{"formula": "Lu5Si3", "sg": "P63/mcm", "xc": "DFT-PBEsol", "DOS near EF (about ±0.4 eV) [states/eV per atom]": 0.548}
{"formula": "BaTl2S2", "sg": "R-3m", "case": "In dopant on a Tl site (InTl), substitution level 1/14", "xc": "DFT-HSE06", "remark": "doubtful: it includes the strain energy of another functional's geometry", "energy of substitution [eV]": 0.16}
{"formula": "kesterite Cu2ZnSnSe4", "sg": "I-4", "case": "Cl substituting for Se, 1 in 20", "xc": "DFT (LDA)", "remark": "doubtful: it includes the strain energy of another functional's geometry", "energy of substitution [eV]": -0.08}
{"formula": "Ti4W4Co4NiPt3", "sg": "Immm", "xc": "DFT-PBEsol", "formation energy from the elements [eV/atom]": -0.28}
{"formula": "Cu3Sn", "sg": "P63/mmc", "case": "Re dopant on a Cu site (ReCu), substitution level 1/18", "xc": "DFT-PBEsol", "energy of substitution [eV]": 1.78}
{"formula": "Cs2SrCdCl6", "sg": "Fm-3m", "case": "neutral Cl vacancy, 30-atom cell", "xc": "DFT-HSE06", "calculated largest eigenvalue gap in the neighborhood of the Fermi level [eV]": 2.777, "calculated gap between the highest occupied and lowest unoccupied levels [eV]": 1.075, "net spin magnetization integrated over the cell [Bohr magnetons]": 1, "maximum site-projected spin moment [Bohr magnetons]": 0.260}
{"formula": "La2Rh3PdGa4", "sg": "C222", "case": "Ge substituting for Ga (site 1 of 3), 1 in 12", "xc": "SevenNet-0 (machine-learned potential)", "energy of substitution [eV]": -0.06}
{"formula": "TaNb2CrN2", "sg": "P4/nmm", "xc": "DFT-HSE06", "calculated E_gap [eV]": 0.00}
{"formula": "(0001) Pt2AuAg3 surface", "sg": "P-3m1", "case": "7.1 Å slab", "xc": "DFT-HSE06", "remark": "doubtful", "vacuum work function [eV]": 4.80}
{"formula": "Ag12In3Au", "sg": "Fmm2", "xc": "MACE-MPA-0 (machine-learned potential)", "bulk elastic modulus [GPa]": 73}
{"formula": "SnSi6C7", "sg": "R3", "case": "N dopant on a C site (NC) (next to 3 Si), with 7.14% nitrogen", "xc": "DFT-HSE06", "calculated largest eigenvalue gap in the neighborhood of the Fermi level [eV]": 2.293, "calculated gap between the highest occupied and lowest unoccupied levels [eV]": 0.000}
{"formula": "L10 CoPt", "sg": "P4/mmm", "lab value": "volume = 13.34 Å³/atom (diffraction)", "xc": "DFT-PBEsol", "average volume per atom [Å³ per atom]": 12.9}